Compound; Space group; Case; Method; Calculated minimum vertical band gap [eV]; lab value
AuScSeTe; P3m1; at 2 GPa; HSEsol; 0.633; -
Ga2AlN3; P3m1, No. 156; -; r²SCAN; 2.834; Ga2AlN3 (alloy, P63mc): band gap = 4.09 eV (film, photoluminescence peak)
α-cristobalite SiO2; P4_12_12, No. 92; +3.6% (001) biaxial strain; PBEsol; 5.427; unstrained SiO2 (P42/mnm): optical gap = 8.75 eV (single crystal, 290 K, optical absorption threshold)
MgSnN2; P3m1; -; HSE06; 0.632; MgSnN2 (alloy, Fm-3m): band gap = 2.3 eV
CuSbS2; Pnma, No. 62; uniaxial strain ε = +0.5% along [001]; HSE06; 1.850; unstrained CuSbS2 (Pnma): smallest direct gap = 1.6 eV (300 K, optical absorption)
ScTaO4; C2/c, No. 15; -; HSE03; 5.257; -
elpasolite Cs2LiYCl6; Fm-3m, No. 225; P = 1.5 GPa; HSE03; 6.072; Cs2LiYCl6 (Fm-3m) at ambient pressure: band gap = 7.5 eV (estimate from optical spectroscopy)
BeCl2; P-3m1, No. 164; uniaxial strain ε = -1.6% along [1-100]; PBEsol+D3; 6.167; -
cubic HfO2; -; -; r²SCAN; 4.360; HfO2 (phase not stated): smallest direct gap = 5.9 eV
Na2S; Pnma, No. 62; -; HSE06@PBE; 3.217; -
1T-HfS2; P-3m1, No. 164; -; GW (G0W0 from PBE); 2.841; -
MgHgS2; R3m, No. 160; -; vdW-DF-cx; 0.845; -